Experiment gives TiS (P63/mmc) a volume of 15.18 Å³/atom (diffraction). With PBEsol, we obtain for TiS [P63/mmc] a V/N of 14 Å³ per atom.

With PET-OMat-S (machine-learned potential), we obtain for Co7Ir3 [P3m1, no. 156] a formation enthalpy of 0.0 eV atom⁻¹.

With PBEsol, we obtain for Ag3Au2Ni3Sn4 [P2/m, no. 10] a theoretical energy band gap of 0.0 eV.

Calculations on AuClILi [Pmm2, no. 25] with PBEsol+D3 (remark: doubtful) yield a directionally averaged hole effective mass (harmonic mean) of 0.464 m₀.